DFT results

Calculations on Ca2SiCO6 in R32 with HSE06 yield a calculated band gap of 5.58 eV.
With GFN1-xTB (tight binding), we obtain for Ti5SnN6 in C2/m (under biaxial strain of +3% in the (001) plane) a volume of 9.2 Å³ per atom.
Calculations on Fe2CoPd in P4/mmm with EAM (force field) yield a volume of 12.4 Å³ per atom.
Calculations on δ-hafnium mononitride with PET-OMAD-S (machine-learned potential) yield a shear modulus (Hill average) of 159.6 GPa, a Young's modulus (Hill average) of 398.4 GPa, an elastic constant C11 of 582.4 GPa, an elastic constant C12 of 104.3 GPa, an elastic constant C44 of 121.1 GPa and a Poisson's ratio (Hill average) of 0.248. As measured, it has a shear modulus of 174 GPa (rock salt), a Young's modulus of 420 GPa (ceramic, 298 K, 5% porosity), a C11 of 679 GPa (295 K, neutron scattering), a C12 of 119 GPa (rock salt), a C44 of 150 GPa (rock salt) and a Poisson's ratio of 0.25 (cubic).
Calculations on α-iron trifluoride (under biaxial strain of +1.5% in the (0001) plane) with PBE yield a strain normal to the (0001) plane of -0.425 %.
Calculations on Pb3CdSSe3 in R3m (+1% biaxial strain in the (0001) plane) with PBE yield an electron effective mass of 0.13 electron masses.
Calculations on AgCuSn in I4/mmm (+1.2% strain applied along the [110] axis) with PBE yield a mean transverse strain of -0.356 %.
With PET-MAD-S 1.6 (machine-learned potential), we obtain for vacancy-ordered double perovskite K2TiCl6 in Fm-3m a formation energy of -2.10 eV per atom. Measurements on it find a formation enthalpy of -1747 kJ/mol.
Calculations on NaCrSe2 in R-3m (+0.75% strain applied along the [1-100] axis) with LDA yield a magnetic moment of 0.75 μB per atom. As measured, unstrained NaCrSe2 (R-3m) has a saturation moment per atom of 0.75 μB (single crystal, in a saturating field, 2 K, SQUID magnetometry).
With MACE-MPA-0+D3(BJ) (machine-learned potential), we obtain for In9Al2GaTe3Se9 in P31m (under biaxial strain of +1% in the (0001) plane) a volume of 30.8 Å³ per atom.
With r2SCAN, we obtain for scandium orthotantalate in Cmc21 a volume of 12.7 Å³ per atom.
Calculations on KGdRu2S6 in P4/mmm with PET-OMat-S (machine-learned potential) yield a shear modulus (Hill average) of 23.40 GPa, a Young's modulus (Hill average) of 64.58 GPa, an elastic constant C11 of 113.0 GPa, an elastic constant C12 of 67.12 GPa, an elastic constant C13 of 75.44 GPa and an elastic constant C33 of 162.5 GPa.
With PET-OMAD-S (machine-learned potential), we obtain for Cu3Zn2Al5 in Cm a shear modulus (Hill average) of 32.60 GPa and a Young's modulus (Hill average) of 87.77 GPa.
Calculations on zinc-blende AlP in F-43m (+1% biaxial strain in the (001) plane) with PBEsol yield a calculated band gap of 1.33 eV. As measured, unstrained AlP (F-43m) has a band gap of 2.45 eV (300 K, indirect).
Calculations on VWO5 in I4mm with PBE yield a formation energy of -2.11 eV per atom.
Calculations on ideal beta-cristobalite germanium oxide (under biaxial strain of -1% in the (110) plane) with PBEsol yield a density of 2.724 g/cm³, a mean distance to the nearest neighbour of 1.729 Å, a shortest distance from Ge to its first shell of neighbours of 1.727 Å, a longest distance from Ge to its first shell of neighbours of 1.733 Å and a strain normal to the (110) plane of 1.079 %. Experimentally, unstrained GeO2 (amorphous) has a density of 3.604 g/cm³.
With PET-MAD-S 1.6 (machine-learned potential), we obtain for SrTaNO2 in Pmm2 a volume of 13.2 Å³ per atom.
With PBEsol, we obtain for ilmenite magnesium metastannate (under 3 GPa pressure) a volume of 11.1 Å³ per atom.
Calculations on CdCrF4 in I4/mcm (+4.5% [110]/[001] shear strain) with LDA+U yield a largest spin moment on one atom of 3.764 μB.
With r2SCAN+rVV10, we obtain for TlGaSeTe in P63mc (remark: doubtful) a density of states within about 0.2 eV of the Fermi level of 0.053 states/eV per atom.
With r2SCAN+D3(BJ), we obtain for Bi2Se2ICl in Pmn21 a volume of 30.8 Å³ per atom.
Calculations on InGa4AlAs6 in Cm with PET-OMat-S (machine-learned potential) yield a volume of 24.7 Å³ per atom.
With PET-OMat-S (machine-learned potential), we obtain for ordered AlAs0.5Sb0.5 in R3m a volume of 26.8 Å³ per atom.
Calculations on ordered Ge0.75Si0.25 in P3m1 with PW91 yield a volume of 22.9 Å³ per atom.